Computed values

O8 Si2 Sn1 Ti1 (space group Pm)
functional: GGA-PBEsol
mean atomic volume: 9.5 A^3/atom

PbFCl-type ZrOS, (110) biaxial strain, ε = -1.2%
functional: DFT-LDA
mh* (harmonic average over directions): 0.452 mₑ

Ga1 P1, (001) biaxial strain, ε = -1%
functional: GGA-PBE
mean atomic volume: 20.6 A^3/atom
measured: unstrained Ga1 P1 (F-43m): volume = 20.24 Å³/atom (diffraction)

Hf2 S1 Se5 Zr1 (space group P3m1), (0001) biaxial strain, ε = +0.8%
functional: PBE+D3(BJ)
E_strained − E_unstrained: 1.336 meV per atom
average in-plane stress (tensile positive): 1.103 GPa

MoIrGe2 (space group P21)
functional: GGA-PBEsol
mean atomic volume: 14.9 A^3/atom

monoclinic CuF2, -3% [001] uniaxial strain
functional: MACE-MPA-0 (machine-learned potential)
remark: not the ground state
mean atomic volume: 12.4 A^3/atom
measured: unstrained CuF2 (P21/c): volume = 11.57 Å³/atom (diffraction)

Ge1 O8 Si1 Sn2 (space group Cmm2), ε = -4.5% along [001], all other strain components zero
functional: rSCAN
theoretical band gap: 2.87 eV

Hg1 Pb3 Se4 (space group R-3m)
functional: MACE-MPA-0 (machine-learned potential)
remark: without LO-TO splitting
top zone-centre optical mode: 155 cm⁻¹

Ba1 C2 Cd1 O6 (space group R-3m)
functional: MACE-MPA-0 (machine-learned potential)
elastic stiffness c44: 11.36 GPa
Voigt-Reuss-Hill Poisson ratio ν_VRH: 0.360
polycrystalline longitudinal elastic wave velocity vl: 4.649 km/s
S-wave velocity of the polycrystalline material: 2.174 km/s
elastic Debye temperature θD: 299.2 K

As2 O6 Sr1 (space group P-31m), P = 8 GPa
functional: DFT-LDA
remark: without LO-TO splitting
top zone-centre optical mode: 782 cm⁻¹

FeB4 (space group Pnnm), -1.5% biaxial strain in the (010) plane
functional: GGA-PBEsol
mean atomic volume: 6.9 A^3/atom
measured: unstrained FeB4 (Pnnm): volume = 7.28 Å³/atom (diffraction)

In6 S1 Se4 Te1 (space group Cm)
functional: SevenNet-l3i5+D3(BJ) (machine-learned potential)
Hill shear modulus: 12.75 GPa
Hill-averaged Young's modulus: 32.76 GPa